DFT results

| Compound | Symmetry | System | Theory | Remark | Result | measured |
|---|---|---|---|---|---|---|
| Cu4OSe | P-43m, No. 215 | - | HSE06 | - | calculated direct gap E_g,dir 2.558 eV | - |
| tetragonal Fe2B | I4/mcm | - | r2SCAN | - | lattice constant a 5.093 Å; lattice parameter c 4.232 Å | a = 5.11 Å |
| C3Si | R3m, No. 160 | (11-20) surface, 5.7 Å thin film | PW91 | - | valence band maximum below the vacuum level 5.0 eV | - |
| AsNbPTa | Imm2, No. 44 | (010) surface, 3.4 Å thin film | PBEsol | - | valence band maximum below the vacuum level 4.9 eV | - |
| HgP4 | P21/c, No. 14 | (010) surface, 7.8 Å thin film | HSE06@PBE | - | valence band maximum below the vacuum level 5.2 eV | - |
| Mg2ZnO3 | Immm | - | PBE | - | lattice constant a 3.031 Å; cell length b 4.277 Å; lattice parameter c 9.077 Å; mass density 4.573 g/cm3; average nearest-neighbour interatomic distance 2.125 Å; shortest interatomic distance d_min 2.119 Å | - |
| Ag3Cl4Li | C2/m, No. 12 | (100) surface, 6.4 Å thin film | PBE | - | surface energy 0.2 J/m^2 | - |
| orthorhombic BaCl2 | - | Te substitutional on Cl (12-fold site), Te doping level: 6.25% | PBE+D3 | - | net spin magnetisation per cell 1.001 μB; maximum local spin moment 0.399 μB | - |
| In2NP | - | (100) thin film, slab thickness of about 8 Å, indexed in the ordered cell, P atoms nearest the surface replaced with As | PBEsol | - | valence band maximum below the vacuum level 5.2 eV | - |
| CaCrO4 | I41/amd | (110) surface, 13.0 Å film | PBE | doubtful | average nearest-neighbour interatomic distance 1.774 Å; film thickness t from the outermost nuclear positions 12.30 Å; shortest interatomic distance d_min 1.639 Å | - |
| Ni2PdPtSi2 | P3m1, No. 156 | (11-20) surface, 3.9 Å thin film | LDA | - | average nearest-neighbour interatomic distance 2.281 Å; film thickness t from the outermost nuclear positions 2.632 Å; shortest interatomic distance d_min 2.215 Å | - |
| Co2Zr | Fd-3m, No. 227 | Ni substitutional on Co, sublattice concentration 1/16 | PBEsol | doubtful | net spin magnetisation per cell 1.956 μB | - |
| Si2Ge3C7 | Cm | - | PBEsol | - | DOS within ~0.4 eV of E_F 0.135 states/eV per atom | - |
| ZnSiN2 | R3m | (11-20) surface, 9.2 Å film | PBEsol | - | average nearest-neighbour interatomic distance 1.763 Å; film thickness t from the outermost nuclear positions 8.438 Å; shortest interatomic distance d_min 1.644 Å | - |
| In2Al3As4Sb | R3m | - | PBEsol | - | enthalpy of formation -0.3 eV per atom | - |
| AlGaTi2 | Cmmm, No. 65 | neutral Ga-on-Al antisite, relative to the pure elements, supercell of 32 atoms | PBE | - | defect formation enthalpy ΔH_f -0.1 eV | - |